Calculated properties

r2SCAN+rVV10 gives AuCuGeSe3 (#14) a computed band-gap energy of 1.01 eV.

hybrid DFT (HSE06) predicts that Ga2S4Zn (#164) has a computed band-gap energy of 0.70 eV.

hybrid DFT (HSE06) predicts that O′-O5P2 has a computed band-gap energy of 7.25 eV. Experiment gives O5P2 (amorphous) an optical gap of 8.6 eV (UV absorption edge).

r2SCAN+rVV10 predicts that CoGa2Te6V (#10) has a computed band-gap energy of 0.00 eV.

DFT (r2SCAN) gives O5Sr2W (#14) a computed band-gap energy of 2.83 eV. Experimentally, O5Sr2W (Pna21) has a band gap of 4.0 eV (powder, UV-vis diffuse reflectance).

hybrid DFT (HSE06) gives Cu3GaIr4Os2S16Ta2 (#121) a computed band-gap energy of 1.07 eV.

r2SCAN+rVV10 predicts that wurtzite GaN has a computed band-gap energy of 2.36 eV. As measured, it has a band gap of 3.4 eV (wurtzite, at Γ).

an optimally tuned hybrid predicts that Mg2O4Si (#55) has a computed band-gap energy of 8.11 eV. As measured, Mg2O4Si (forsterite, Pnma) has a band gap of 8.8 eV (298 K, approximate value).

r2SCANh predicts that N2VZn (#33) has a computed band-gap energy of 0.61 eV.

DFT (r2SCAN) gives Cr4GdNaS8 (#31) a computed band-gap energy of 0.62 eV.

DFT (r2SCAN) predicts that Pt2IrO6 (P2/m) has a computed band-gap energy of 0.00 eV.

DFT (r2SCAN) predicts that AlMg3N4Sc (#14) has a computed band-gap energy of 1.66 eV.

r2SCAN+rVV10 predicts that LaOPPt (#11) has a computed band-gap energy of 0.00 eV.

r2SCAN+U gives Fe3MoO6 (#206) a computed band-gap energy of 1.49 eV.

hybrid DFT (HSE06) gives Cs2HgPb (I-42d) a computed band-gap energy of 0.00 eV.

DFT (r2SCAN) gives BTa3 (#59) a computed band-gap energy of 0.00 eV.